Calculations on LaTaO4 [I-4m2] (on the lattice of YTaO4) with GW (G0W0 from PBEsol) yield a theoretical E$_{g}$ of 3.95 eV.
With PBEsol, we obtain for Sc4AlN5 [Immm] (+4.5% biaxial strain in the (001) plane) (remark: doubtful: the gap is so narrow that the bands may be crossed or inverted) a theoretical E$_{g}$ of 0.04 eV.
With vdW-DF-cx, we obtain for Zn6SeTe5 [P3m1] a theoretical E$_{g}$ of 0.95 eV.
With PBE, we obtain for CdHgZn2S4 [Cm] (-2% biaxial strain in the (100) plane) a theoretical E$_{g}$ of 0.84 eV.
With PBE+D3, we obtain for MgZn$_{2}$O$_{3}$ [#44] (at 5 gigapascals) a theoretical E$_{g}$ of 1.59 eV. In the lab, MgZn2O3 (alloy, P63mc) shows a band gap of 3.99 eV (film, optical transmission).
With LDA, we obtain for TiPtS$_{2}$Se$_{2}$ [#6] (remark: doubtful: the gap is so narrow that the bands may be crossed or inverted) a theoretical E$_{g}$ of 0.08 eV.
With PBEsol, we obtain for MgZn$_{3}$S$_{3}$Se [#160] a theoretical E$_{g}$ of 1.58 eV.
Calculations on ordered Ga$_{0.25}$Al$_{0.75}$N [#26] (Pmc21 chemical order, 42% hetero-pairs) with mBJ yield a theoretical E$_{g}$ of 4.53 eV. In experiments on Ga0.25Al0.75N (alloy, wurtzite, P63mc), the band gap is 5.25 eV (film, 300 K, deep-UV photoluminescence).
Calculations on Li$_{2}$HfWO$_{6}$ [#146] with revTPSS yield a theoretical E$_{g}$ of 3.11 eV.
With vdW-DF2, we obtain for Fe$_{2}$PtPd$_{3}$Ni$_{2}$ [#38] (keeping the Fe$_{2}$CoPd$_{3}$Ni$_{2}$ lattice) a theoretical E$_{g}$ of 0.00 eV.
Calculations on CdFeO2 [P4/mmm] with rev-vdW-DF2 yield a theoretical E$_{g}$ of 0.00 eV.
Calculations on LiHS [#26] with r2SCAN yield a theoretical E$_{g}$ of 4.01 eV.